Computed values

crystal & symmetry & system & experiment & method & remark & result \\
\hline
ZrN & P63/mmc & (10-10) biaxial strain, ε∥ = +2.25%, ε⊥ = 0 & - & revPBE & - & mean density of states in a window of roughly ±0.2 eV centred on EF 0.302 states/eV per atom \\
ScAlS2Se & P2/m & - & - & PET-OMat-S (machine-learned potential) & without LO-TO splitting & highest-frequency Γ mode without LO–TO splitting 428 cm^-1 \\
AlGaNAs & R3m & uniaxial strain ε = -1% along [0001] & - & PBE+D3(BJ) & - & mean density of states in a window of roughly ±0.2 eV centred on EF 0.141 states/eV per atom \\
NbWTiVO8 & Cm & - & - & DFT-LDA & - & theoretical density 5.842 g/cm3; mean NN distance 1.871 Å; a-axis lattice constant 12.22 Å; b-axis length 3.874 Å; lattice parameter c 6.394 Å; cell angle beta (conventional cell) 109.0 deg \\
TiMoN2 & P-3m1 & on the lattice of WMoN2 & - & GGA-PBE & - & mean density of states in a window of roughly ±0.2 eV centred on EF 0.254 states/eV per atom; ⟨vF⟩ 3.678 10⁵ m/s \\
tetrataenite (FeNi) & - & - & FeNi (alloy, Fm-3m): ordered moment 2.6 μB (for Fe, neutron diffuse scattering) & DFT-LDA & - & mean density of states in a window of roughly ±0.2 eV centred on EF 0.680 states/eV per atom; ⟨vF⟩ 4.220 10⁵ m/s; spin polarization near the Fermi level -35.86 %; maximum local spin moment 2.527 μ_B \\
MnB2 & P6/mmm & - & saturation moment per atom 0.19 μB (per Mn atom, corrected for Mn3B4 impurity) & DFT-LDA & - & net spin moment 0.00 μB/atom \\
VO & R-3m & - & VO (Fm-3m): volume 8.74 Å³/atom (diffraction) & GGA-PBE & - & V/N 9.7 A^3/atom \\
In6P2As3Sb & P3m1 & +3% biaxial strain parallel to (0001) & - & r²SCAN & - & V/N 23.8 A^3/atom \\
KLaCr2O6 & P4/mmm & at 8 GPa & - & r²SCAN & - & mean density of states in a window of roughly ±0.2 eV centred on EF 0.354 states/eV per atom; spin polarization near the Fermi level 100 %; maximum local spin moment 1.612 μ_B \\
TaWSe3Te & Imm2 & - & - & GGA-PBE & doubtful & mean density of states in a window of roughly ±0.4 eV centred on EF 0.407 states/eV per atom \\
AlInN2 & P3m1 & -1% biaxial strain parallel to (0001) & Al0.5In0.5N (alloy, wurtzite, P63mc): optical gap 2.56 eV (film, sputtered on sapphire, degenerate n-type 10^20-10^21 cm-3, Burstein-Moss shifted) & GGA-PBEsol & - & computed energy band gap 0.89 eV \\